First-principles data

We ran r²SCAN on zirconium digermanide in Cmcm and found that its calculated band gap is 0.0 eV. As measured, ZrGe2 (Cmcm) has a band gap of 0 eV (oC12 (ZrSi2), a metal, no gap).

When skutterudite Co2Ge3S3 in R-3 is calculated with HSE, the calculated band gap is 1.2 eV.

We ran HSE on Ca₇Ir₁₆VO₄₈ in P1 and found that its calculated band gap is 1.1 eV.

We ran HSE on barium metaniobate in Pmma and found that its calculated band gap is 3.3 eV. When BaNb2O6 (C2221) is measured, the band gap is 3.77 eV (powder, diffuse reflectance).

We ran HSE on CdTi2O5 in Cmcm and found that its calculated band gap is 4.2 eV.

We ran r²SCAN on FeB-type lanthanum monosilicide and found that its calculated band gap is 0.0 eV. In the lab, it shows a band gap of 0 eV (metallic, no gap).

We ran HSE on NaGeNbO5 in P21/c and found that its calculated band gap is 4.9 eV.

We ran HSE on InAlSe₃ in P6₁ and found that its calculated band gap is 2.6 eV.

When La₄Co₃FeO₁₂ in P1̄ is calculated with r2SCAN+U, the calculated band gap is 0.6 eV.

We ran HSE on FeVTe₃ in P2₁/m and found that its calculated band gap is 0.0 eV.

When Ag₃CuTa₁₂O₃₂ in P222 is calculated with HSE, the calculated band gap is 2.8 eV.

We ran HSE on CsTmCdTe₃ in Cmcm (remark: 4f levels left out) and found that its calculated band gap is 2.2 eV. When CsTmCdTe3 (Cmcm) is measured, the band gap is 2.01 eV (orthorhombic).

When Ag₂SiTe₂S in Cmc2₁ is calculated with r²SCAN, the calculated band gap is 0.8 eV.

We ran HSE on caesium hexafluoroarsenate in R3̄ and found that its calculated band gap is 8.4 eV.

We ran HSE on Cu2ZnIn2S5 in I-42d and found that its calculated band gap is 1.5 eV.

We ran HSE on Ag2SeO4 in Fddd and found that its calculated band gap is 2.1 eV.